Calculated properties

crystal & symmetry & case & experiment & functional & remark & result \\
\hline
Au2CaS3SnTe & Cm & - & - & r2SCAN meta-GGA & - & formation energy -0.64 eV per atom \\
TiNbAl6 & P4/mmm & - & - & HSE06 hybrid DFT & - & volume 15.7 Å³ per atom \\
half-Heusler TiCoSb & F-43m & -0.75% biaxial strain in the (001) plane & unstrained TiCoSb (half-Heusler, F-43m): highest zone-centre phonon 264 cm⁻¹ (300 K, Raman spectroscopy) & GGA-PBEsol & without LO-TO splitting & highest zone-center phonon 271 cm⁻¹ \\
Al2PtRh & I-4m2 & - & - & DFT-LDA & - & density of states within about 0.2 eV of the Fermi level 0.421 states/eV per atom; mean Fermi velocity 5.631 10⁵ m/s \\
InN4Sc2Y & I4/mmm & - & - & rSCAN & - & calculated smallest direct gap 1.064 eV \\
CaMg2Ag2 & I4/mmm & - & - & GGA-PBEsol & - & bulk modulus 48 GPa \\
In2MgP2 & R-3m & - & - & PET-OMat-S (machine-learned potential) & - & bulk modulus 54 GPa \\
CdInKMgS2Se2 & C2 & - & - & r²SCAN+D3(BJ) & - & volume 27.3 Å³ per atom \\